We ran DFT (r2SCAN) on orthorhombic LuZrGe$_{4}$ (Amm2) and found that its B$_{0}$ is 97 GPa.
When the (001) facet of triclinic Na$_{2}$Se$_{2}$O$_{7}$ (P$\bar{1}$) is calculated with DFT (r2SCAN), the surface formation energy is 0.2 J/m².
When trigonal LaMnSbO$_{6}$ (P$\bar{3}$1c) is calculated with hybrid DFT (HSE06), the calculated smallest valence-to-conduction band separation at the same k-point is 4.38 eV and the calculated energy gap including spin-orbit interaction is 4.37 eV.
When Ca3Cu4Si4 (Immm) is calculated with DFT (r2SCAN), the logarithmically averaged phonon energy ħω_log is 16.9 meV, the λ$_{L}$ (clean limit, r2SCAN) is 60 nm, the clean-limit coherence length (r2SCAN) is 997 nm and the twice the first moment of the Eliashberg function α²F(ω) in r2SCAN is 208 meV².
We ran r2SCAN+rVV10 on cubic LiPd$_{2}$Sb (Fm$\bar{3}$m) and found that its min. optical phonon freq. (Γ point) is 101 cm⁻¹ and its highest zone-centre vibrational wavenumber excluding the longitudinal-optical (LO) shift is 334 cm⁻¹.
When monoclinic ScTa$_{4}$C$_{4}$ (C2/m) is calculated with DFT (r2SCAN), the average volume per atom is 12 Å³/atom.
We ran r2SCAN, harmonic on trigonal Ti$_{3}$CrAl$_{2}$ (P$\bar{3}$m1) and found that its r2SCAN frequency of the lowest optical mode at Γ (negative values denote imaginary frequencies) is 124 cm⁻¹, its r2SCAN wavenumber of the highest optical mode at Γ excluding the non-analytical term is 376 cm⁻¹, its DFT (r2SCAN) frequency of the lowest-lying period-doubling lattice mode (imaginary taken as negative) is 100 cm⁻¹, its frequency of the most unstable phonon mode from r2SCAN (negative, or 0 if all modes are stable) is 0 cm⁻¹, its max. phonon freq. (r2SCAN) is 380 cm⁻¹ and its mean phonon wavenumber at the r²SCAN level is 244 cm⁻¹.
When the (321) facet of cubic TiMo$_{7}$ (Im$\bar{3}$m) is calculated with DFT (r2SCAN), the surface formation energy is 3.2 J/m².
When hexagonal InAlO$_{3}$ (P6$_{3}$/mmc) is calculated with an optimally tuned hybrid with spin-orbit coupling, the calculated E$_{gap}$ is 5.3 eV.
We ran r2SCAN+rVV10 on orthorhombic La$_{3}$ZnN (Pnma) and found that its shear modulus is 28 GPa and its E is 73 GPa.
As measured, AlAs (F-43m) has a thermal conductivity of 84 W/(m K) (sphalerite, 300 K). We ran Boltzmann equation in r2SCAN+rVV10 on zinc-blende aluminum arsenide and found that its r2SCAN BTE coherent share of κ$_{lat}$ at 300 K is 0.33 %, its ratio of largest to smallest principal lattice thermal conductivity at 300 K from the phonon Boltzmann equation at the r²SCAN level is 1.00, its lattice contribution to the thermal conductivity along the least conducting axis at 300 K, calculated by solving the BTE with the r²SCAN functional is 100.20 W/mK, its average relative linewidth ⟨Γ/ω⟩ at 300 K from the r2SCAN phonon Boltzmann equation is 0.26 % and its direction-averaged lattice thermal conductivity κ$_{L}$ at 300 K from dispersion-corrected r2SCAN is 100.2 W/mK.
In the lab, LaGaO3 (Pnma) shows a band gap of 4.4 eV. We ran G0W0 with spin-orbit coupling on rhombohedral perovskite lanthanum gallate and found that its calculated E$_{gap}$ is 6.0 eV.
When the (0001) facet of rhombohedral TiV$_{2}$C$_{2}$ (R$\bar{3}$m) is calculated with DFT (r2SCAN), the surface formation energy is 2.7 J/m².
We ran DFT (r2SCAN) on CuMgInTe3 (C2221) and found that its ε$_{∞}$ (r2SCAN) is 8.59.
When the (31$\bar{2}$) facet of monoclinic KPb$_{4}$S$_{5}$ (C2/m) is calculated with r2SCAN+rVV10, the ionisation energy is 4.6 eV.
We ran DFT (r2SCAN) on the (113) facet of monoclinic Mo$_{3}$Al$_{8}$ (C2/m) and found that its surface formation energy is 1.8 J/m².